[MS2] InLiO (P4/mmm) (remark: doubtful: it includes the strain energy of another functional's geometry): formation enthalpy = -1.12 eV atom⁻¹
[GGA-PBEsol] matlockite-type BaFBr (P4/nmm), +2.4% uniaxial strain along [110], other dimensions held: calculated bandgap = 4.71 eV; vs observed: unstrained BaFBr (P4/nmm): band gap 8.3 eV (excitation spectrum threshold)
[PBE+D3(BJ)] BiAsS3, two-dimensional (2D) nanosheet: calculated lowest direct bandgap = 1.452 eV
[PBE+U] cubic Eu4NiGa12 (Im-3m): magnetic moment per atom = 0.00 Bohr magnetons per atom
[GGA-PBE] CuNi4FeS8 (F-43m), -1% uniaxial strain along [111]: mean density of states in a window of roughly ±0.4 eV centred on E_F = 0.570 states/eV per atom
[r2SCAN meta-GGA] orthorhombic zirconium diselenide (ZrSe2) (Pca21), external pressure of 7.5 GPa: calculated lowest direct bandgap = 1.009 eV; vs observed: ZrSe2 (P-3m1) at ambient pressure: smallest direct gap 1.61 eV
[PET-OMat-S (machine-learned potential)] orthorhombic zirconium titanate (ZrTiO4) (P21212): volume per atom = 11.6 Å³ per atom
[PBE+D3(BJ)] SnPt2S6 (P-31m), +2% biaxial strain in the (0001) plane: unit cell dimension a = 6.329 angstrom, cell length c = 5.292 angstrom, mass per unit volume = 6.342 g/cm3, average nearest-neighbor distance ⟨d_NN⟩ = 2.430 angstrom, d_min(Sn–first shell) = 2.580 angstrom, longest Sn bond length in the first coordination shell = 2.580 angstrom
[GGA-PBEsol] trigonal Hg2STe (P3m1), (0001) biaxial strain, ε = -1%: strain energy per atom = 1.605 meV atom⁻¹, ⟨σ_∥⟩ (tension positive) = -0.754 GPa
[rev-vdW-DF2] ZnFeO2 (P4/mmm): mass per unit volume = 6.252 g/cm3, average nearest-neighbor distance ⟨d_NN⟩ = 2.011 angstrom, unit cell dimension a = 3.786 angstrom, cell length c = 2.839 angstrom, avg. NN distance at the Fe site (4 neighbors) = 1.893 angstrom
[GGA-PBE] gamma-molybdenum monocarbide, external pressure of 6 GPa: unit cell dimension a = 2.899 angstrom, cell length c = 2.815 angstrom, mass per unit volume = 8.750 g/cm3, average nearest-neighbor distance ⟨d_NN⟩ = 2.187 angstrom, d_min(Mo–first shell) = 2.187 angstrom, longest Mo bond length in the first coordination shell = 2.187 angstrom; vs observed: MoC (WC type, P-6m2) at ambient pressure: density 8.774 g/cm³ (298 K, theoretical, from lattice constants); MoC (γ, WC type, P-6m2) at ambient pressure: a = 2.9, c = 2.82 Å (phase in sintered diamond-Mo composite, X-ray diffraction)
[GGA-PBEsol] tetragonal TiCo3 (I4/mmm): magnetic moment per atom = 0.77 Bohr magnetons per atom
[GGA-PBE] cubic HfZrH4 (Fd-3m) (remark: doubtful: it includes the strain energy of another functional's geometry): relative energy vs. R-3m ordering = 3.234 meV atom⁻¹
[GGA-PBE] monoclinic ZrHf3Si8 (Cm) (remark: doubtful: it includes the strain energy of another functional's geometry): formation enthalpy = -0.59 eV atom⁻¹
[WC] Li2NbSbO6 (R-3) (remark: doubtful: it includes the strain energy of another functional's geometry): formation enthalpy = -2.17 eV atom⁻¹
[r²SCAN+rVV10] half-Heusler NbFeBi: formation enthalpy = 0.14 eV atom⁻¹